Calculated properties

PBEsol run on WZ InP finished: theoretical electronic band gap = 0.6 eV; vs measured: InP (wurtzite, P63mc): band gap = 1.49 eV (nanostructure, 10 K, transient Rayleigh scattering)
HSE06 run on tetragonal BeSeTeZn (#119) finished: theoretical electronic band gap = 2.5 eV